r2SCAN+rVV10 run on Ga3Mg2Ru (space group R-3m) finished: volume = 16.2 Å3/atom
HISS run on AlB2-type B2W finished: volume = 8.6 Å3/atom; vs experiment: volume 8.03 Å³/atom (diffraction)
N12 run on tetragonal YC2 (space group I4/mmm), -1% uniaxial strain along [110] finished: volume = 13.3 Å3/atom; vs experiment: unstrained YC2 (I4/mmm): volume 13.95 Å³/atom (diffraction)
rev-vdW-DF2 run on ordered In0.25Al0.75Sb (space group Pmm2) finished: volume = 31.2 Å3/atom
PET-MAD-S 1.6 (machine-learned potential) run on 4H-Ge (space group P63/mmc), +1.2% biaxial strain in the (11-20) plane finished: volume = 23.4 Å3/atom; vs experiment: unstrained Ge (Fd-3m): volume 22.64 Å³/atom (298 K, diffraction)
vdW-DF2 run on ordered Cd0.75Mg0.25Se0.25Te0.75 (space group R3m) finished: volume = 36.6 Å3/atom
GFN1-xTB (tight binding) run on Se2Zr (space group R-3m), pressure: 2 GPa (remark: doubtful: it relaxed to a cell whose proportions differ from the given one's by over 8%) finished: volume = 23.7 Å3/atom
r2SCAN run on BeCu2Br4 (space group I-42m) finished: volume = 23.8 Å3/atom
r2SCAN run on IrSiY2 (space group Amm2) finished: volume = 22.0 Å3/atom
r2SCAN run on NSeTiZr (space group P-6m2) finished: volume = 14.6 Å3/atom
r2SCAN run on In2N6Sc3Y (space group P3m1) finished: volume = 12.3 Å3/atom
SevenNet-0 (machine-learned potential) run on MnRh2Sc (space group P4/mmm) finished: volume = 15.6 Å3/atom